{"formula": "WSnS4", "sg": "#74", "case": "-3% biaxial strain in the (001) plane", "xc": "GGA-PBEsol", "a [Å]": 6.451, "cell length b [Å]": 7.330, "unit-cell parameter c [Å]": 10.89, "calculated density [g/cm³]": 5.557, "average nearest-neighbour interatomic distance [Å]": 2.421, "shortest center-to-vertex distance in the S coordination polyhedron [Å]": 2.368}
{"formula": "rock-salt HfC", "sg": "Fm-3m", "xc": "GGA-PBEsol", "a [Å]": 4.605, "calculated density [g/cm³]": 12.96, "average nearest-neighbour interatomic distance [Å]": 2.302, "experimental value": "a = 4.641 Å, density 12.76 g/cm³ (cubic, theoretical density)"}
{"formula": "Pb3GeSn2", "sg": "#156", "case": "at 4 GPa", "xc": "r²SCAN", "a [Å]": 4.517, "unit-cell parameter c [Å]": 11.31, "calculated density [g/cm³]": 7.744, "average nearest-neighbour interatomic distance [Å]": 2.737, "shortest center-to-vertex distance in the Sn coordination polyhedron [Å]": 2.606, "maximum distance from Sn to its first-shell neighbors [Å]": 2.831}
{"formula": "Pt3Ni3Si2", "sg": "Pmmm", "xc": "GGA-PBE", "a [Å]": 3.775, "cell length b [Å]": 3.795, "unit-cell parameter c [Å]": 7.218, "calculated density [g/cm³]": 13.13, "average nearest-neighbour interatomic distance [Å]": 2.591}
{"formula": "Li2AsPS6", "sg": "#8", "xc": "r²SCAN", "a [Å]": 11.33, "cell length b [Å]": 7.039, "unit-cell parameter c [Å]": 6.620, "calculated density [g/cm³]": 2.408, "average nearest-neighbour interatomic distance [Å]": 2.162, "lattice angle β of the conventional cell [degrees]": 125.3}
{"formula": "PbHgSeTe", "sg": "#160", "xc": "GGA-PBEsol", "a [Å]": 4.304, "unit-cell parameter c [Å]": 20.66, "calculated density [g/cm³]": 9.231, "average nearest-neighbour interatomic distance [Å]": 2.963}
{"formula": "CoFe", "sg": "#187", "case": "+1% uniaxial strain along [0001]", "xc": "GGA-PBE", "remark": "doubtful", "a [Å]": 2.458, "unit-cell parameter c [Å]": 3.970, "calculated density [g/cm³]": 9.173, "average nearest-neighbour interatomic distance [Å]": 2.440, "shortest center-to-vertex distance in the Fe coordination polyhedron [Å]": 2.440, "maximum distance from Fe to its first-shell neighbors [Å]": 2.458, "experimental value": "unstrained CoFe (phase not stated): density 8031 kg/m³, or 8.031 g/cm³"}
{"formula": "LiCa2Tl", "sg": "#225", "xc": "GGA-PBEsol", "a [Å]": 7.611, "calculated density [g/cm³]": 4.392, "average nearest-neighbour interatomic distance [Å]": 3.296}
{"formula": "alpha-GaAsO4", "case": "+2% biaxial strain in the (0001) plane", "xc": "GGA-PBE", "a [Å]": 5.217, "unit-cell parameter c [Å]": 11.53, "calculated density [g/cm³]": 3.824, "average nearest-neighbour interatomic distance [Å]": 1.741, "shortest center-to-vertex distance in the O coordination polyhedron [Å]": 1.716, "maximum distance from O to its first-shell neighbors [Å]": 1.861, "experimental value": "unstrained GaAsO4 (P3121): a = 4.997, c = 11.386 Å (experimental value quoted from Cambon et al.); unstrained GaAsO4 (hexagonal, P3121): density 4.2 g/cm³ (calculated from X-ray cell)"}
{"formula": "HfZr2TiSi4", "sg": "Pm", "case": "+3% biaxial strain in the (001) plane", "xc": "GGA-PBE", "a [Å]": 5.395, "cell length b [Å]": 3.874, "unit-cell parameter c [Å]": 6.719, "calculated density [g/cm³]": 6.162, "average nearest-neighbour interatomic distance [Å]": 2.616, "shortest center-to-vertex distance in the Ti coordination polyhedron [Å]": 2.655}
{"formula": "W3Ru3AlSi2", "sg": "#189", "xc": "GGA-PBE", "a [Å]": 6.150, "unit-cell parameter c [Å]": 3.999, "calculated density [g/cm³]": 11.89, "average nearest-neighbour interatomic distance [Å]": 2.466, "shortest center-to-vertex distance in the W coordination polyhedron [Å]": 2.688, "maximum distance from W to its first-shell neighbors [Å]": 3.385}
{"formula": "Ta6CN2", "sg": "#12", "xc": "r²SCAN", "a [Å]": 11.15, "cell length b [Å]": 3.100, "unit-cell parameter c [Å]": 7.252, "calculated density [g/cm³]": 15.34, "average nearest-neighbour interatomic distance [Å]": 2.179, "lattice angle β of the conventional cell [degrees]": 103.6}